Simulation summary

According to HSE06, iodine on the selenium site (ISe) (site 4 of 6) in Sn2Ge2Se3Te (Pm) (1 in 12) has a computed widest gap near the Fermi level of 0.885 eV and a computed gap between filled and empty levels of 0.000 eV.
According to HSE06, a neutral vacant oxygen site (VO) (next to 1 Mg and 3 Zn) in MgZnO2 (P63mc) (32-atom cell) has a computed widest gap near the Fermi level of 2.416 eV and a computed gap between filled and empty levels of 2.416 eV. In the lab, MgZnO2 (alloy, P63mc) shows a band gap of 4.5 eV (film).
According to PBEsol, cadmium on the zinc site (CdZn) in MgZnS2 (Pmn21) (1 in 16) has a computed widest gap near the Fermi level of 2.591 eV and a computed gap between filled and empty levels of 2.591 eV.
At the PBE0-1/3 level, the neutral lithium interstitial (Li_i) in AlBr4 (P-1) (30-atom cell) (remark: doubtful) shows a computed widest gap near the Fermi level of 3.391 eV.
At the HSE06 level, a neutral vacant lithium site (VLi) in LiTiIrSi (F-43m) (64-atom cell) shows a computed widest gap near the Fermi level of 1.797 eV and a computed gap between filled and empty levels of 0.000 eV.
According to PBEsol, a freestanding sheet of In2Po5 has a computed widest gap near the Fermi level of 0.689 eV and a computed gap between filled and empty levels of 0.689 eV.
At the evGW0@r²SCAN level, Sc3In3Ga2N8 (C2/m) shows a computed widest gap near the Fermi level of 2.187 eV and a computed gap between filled and empty levels of 2.187 eV.
According to SCAN+rVV10, a neutral vacant oxygen site (Va_O) (site 5 of 5) in V2O5 (Cc) (28-atom cell) has a computed widest gap near the Fermi level of 1.335 eV and a computed gap between filled and empty levels of 0.274 eV. In experiments on undoped V2O5 (Pmmn), the band gap is 2.24 eV (single crystal, semiconducting state).
At the HSE06 level, InAl2P2As (Cm) shows a computed widest gap near the Fermi level of 2.192 eV and a computed gap between filled and empty levels of 2.192 eV.
According to DD-RSH-CAM, a neutral barium-on-lithium antisite (BaLi) in NaLiBa2H6 (P4/mmm) (40-atom cell) has a computed widest gap near the Fermi level of 2.520 eV, a computed gap between filled and empty levels of 0.838 eV, a net spin moment of the cell of 1 μB and a largest spin moment on one atom of 0.066 μB.
According to DD-r²SCANH, a neutral vacant oxygen site (VO) in SrTaNO2 (I4cm) (40-atom cell) has a computed widest gap near the Fermi level of 1.604 eV and a computed gap between filled and empty levels of 1.495 eV. Experiment gives undoped SrTaNO2 (perovskite, I4/mcm) a band gap of 2.2 eV.
At the HSE06 level, a neutral vacant strontium site (VSr) in SrCaPI (R3m) (28-atom cell) shows a computed widest gap near the Fermi level of 1.530 eV, a computed gap between filled and empty levels of 0.693 eV, a net spin moment of the cell of 2 μB and a largest spin moment on one atom of 0.233 μB.
At the PBEsol level, gallium on the zinc site (GaZn) in ZnAl2Te4 (P-42m) (1 in 4) (remark: doubtful: the moment doesn't fit the electron count, so bands are partly filled on this k-mesh) shows a computed widest gap near the Fermi level of 1.028 eV and a computed gap between filled and empty levels of 0.000 eV.
At the M06-SX level, trirutile-type MgBi2O6 shows a computed widest gap near the Fermi level of 1.594 eV and a computed gap between filled and empty levels of 1.594 eV. When MgBi2O6 (P42/mnm) is measured, the band gap is 1.8 eV (powder, optical band gap).
At the MS0 level, chlorine on the iodine site (ClI) in AuI (Fddd) (1 in 16) shows a computed widest gap near the Fermi level of 1.926 eV and a computed gap between filled and empty levels of 1.926 eV.
At the M11 level, wurtzite-derived Zn2PN3 shows a computed widest gap near the Fermi level of 9.981 eV and a computed gap between filled and empty levels of 9.981 eV. Experimentally, it has a band gap of 3.7 eV (powder, diffuse reflectance).